Computed values

Q: What does PBE give for LiPb2O6I in Fm-3m (-3% equibiaxial strain in (111))?
A: The lattice parameter along the a axis is 7.980 angstrom, the density ρ is 8.435 g/cm³, the avg. NN distance rNN is 2.090 angstrom, the minimum first-shell distance around O is 1.894 angstrom, the longest O bond length in the first coordination shell is 2.097 angstrom and the strain component in the direction normal to (111) is 2.183 %.

Q: What does PBEsol give for GeSiO4 in Cmmm?
A: The lattice parameter along the a axis is 6.084 angstrom, the unit cell dimension b is 6.140 angstrom, the unit cell dimension c is 2.795 angstrom, the density ρ is 5.239 g/cm³, the avg. NN distance rNN is 1.815 angstrom and the minimum first-shell distance around O is 1.805 angstrom.

Q: What does PBE+U give for the lanthanum silver vanadium oxide La4AgVO8 in Cmmm?
A: The lattice parameter along the a axis is 5.709 angstrom, the unit cell dimension b is 12.49 angstrom and the unit cell dimension c is 5.972 angstrom.

Q: What does PBE give for Lu2ScIn9 intermetallic in P-3m1?
A: The lattice parameter along the a axis is 6.474 angstrom, the unit cell dimension c is 8.000 angstrom, the density ρ is 8.169 g/cm³, the avg. NN distance rNN is 3.225 angstrom, the minimum first-shell distance around In is 3.215 angstrom and the longest In bond length in the first coordination shell is 3.295 angstrom.

Task: estimate the PBE result for the hafnium titanium nitride Hf3Ti2N5 in C2/m (+1.5% equibiaxial strain in (100)).
Answer: lattice parameter along the a axis 10.35 angstrom, unit cell dimension b 3.197 angstrom, unit cell dimension c 7.812 angstrom, density ρ 10.39 g/cm³, avg. NN distance rNN 2.192 angstrom and minimum first-shell distance around Hf 2.226 angstrom

Q: What does r²SCAN give for HfTi6N7 in C2/m?
A: The lattice parameter along the a axis is 13.25 angstrom, the unit cell dimension b is 3.030 angstrom, the unit cell dimension c is 7.428 angstrom, the density ρ is 6.781 g/cm³, the avg. NN distance rNN is 2.109 angstrom and the conventional unit cell angle β is 112.2 °.

Q: What does PBEsol give for Mg2Zn4S3Te3 in P3m1?
A: The lattice parameter along the a axis is 4.127 angstrom, the unit cell dimension c is 20.14 angstrom, the density ρ is 4.410 g/cm³ and the avg. NN distance rNN is 2.424 angstrom.

Task: estimate the PBE result for Ru2Rh in C2/c.
Answer: lattice parameter along the a axis 8.167 angstrom, unit cell dimension b 4.718 angstrom, unit cell dimension c 5.102 angstrom, density ρ 12.21 g/cm³, avg. NN distance rNN 2.662 angstrom and conventional unit cell angle β 122.4 °

Measurements on CrSBr (Pmmn) find a = 3.503, b = 4.763, c = 7.963 Å (single crystal, 294 K, single-crystal X-ray diffraction, on the paper's own axes). Measurements on unstrained CrSBr (Pmmn) find a density of 4.148 g/cm³ (single crystal, 100 K, single-crystal XRD).
Task: estimate the rev-vdW-DF2 result for CrSBr in Pmmn (+0.8% uniaxial deformation along [001]).
Answer: lattice parameter along the a axis 3.519 angstrom, unit cell dimension b 4.705 angstrom, unit cell dimension c 8.042 angstrom, density ρ 4.090 g/cm³, avg. NN distance rNN 2.423 angstrom and minimum first-shell distance around S 2.380 angstrom

Q: What does LDA give for the manganese hafnium titanium oxide Mn2HfTiO6 in R3?
A: The lattice parameter along the a axis is 5.126 angstrom, the unit cell dimension c is 13.96 angstrom, the density ρ is 6.779 g/cm³ and the avg. NN distance rNN is 1.970 angstrom.

Q: What does PBE+D3(BJ) give for the vanadium tin sulfide VSn3S8 in P2/m?
A: The lattice parameter along the a axis is 6.302 angstrom, the unit cell dimension b is 3.568 angstrom, the unit cell dimension c is 11.24 angstrom, the density ρ is 4.359 g/cm³, the avg. NN distance rNN is 2.490 angstrom and the conventional unit cell angle β is 90.20 °.

Task: estimate the PBEsol result for ZnSiN2 in R3m (at 10 GPa).
Answer: lattice parameter along the a axis 3.008 angstrom, unit cell dimension c 15.26 angstrom, density ρ 5.060 g/cm³, avg. NN distance rNN 1.758 angstrom and mean distance d_avg of the 4 nearest atoms from the Si site 1.795 angstrom